compound; symmetry; case; method; calculated band gap [eV]; lab value
Pd3P2S8; P-3m1; -; HSE; 2.6; optical gap = 2.2 eV (approximate value)
antifluorite Rb2S; Fm-3m; -; HSE; 2.9; -
orthorhombic MnCuAs; Pnma; -; r2SCAN+rVV10; 0.1; -
CsTlHfF6; P3m1; -; r²SCAN; 6.5; -
hexagonal ordered In0.5Ga0.5S; P-6m2; -; rev-vdW-DF2; 0.9; -
orthorhombic CsKHgCl4; Ama2; -; HSE; 4.5; -
NiMn2TiO6; R3; -; r2SCAN+rVV10; 0.6; -
monoclinic Hf2Mo3Ge4; P21/c; -; GGA-PBE; 0.0; -
cubic Li2BeF4; Fd-3m; -; HSE; 11.5; -
tetragonal Li5Cu3S4; P-42m; -; r2SCANh; 2.9; -
rhombohedral NaScTe2; R-3m; -; HSE; 1.4; band gap = 1.2 eV (powder, optical absorption)
tetragonal KMnCrSe2; P42/mmc; -; r²SCAN; 0.6; -
RaNi2P4; Immm; -; r²SCAN; 0.0; -
InSeCl; P3m1; -; HSE; 2.5; -
tetragonal HgAu2S2; P41212; -; r2SCAN+rVV10; 1.2; -
Li3BiO4; I4/mmm; -; DD-r2SCANH with spin-orbit coupling; 3.3; -
tetragonal Cr2CoP; I-42m; -; GGA-PBE; 0.0; -
Hg4O2BrF; P-1; -; HSE; 2.3; -
Ra2LuNbO6; Fm-3m; -; HSE; 4.5; -
KN3; C2/m; -; HSE; 5.6; -
cubic LiHf3H8; Pm-3m; -; r²SCAN; 0.0; -
CsCl-type HfRh; -; -; GGA-PBE; 0.0; HfRh (phase not stated): band gap = 0 eV (a metal, no gap)
rhombohedral RbNa2Au3Sb2; R-3m; -; HSE; 0.6; -
trigonal K3SeS2; P31m; start: HSE06; GW (G0W0@HSE06); 3.8; -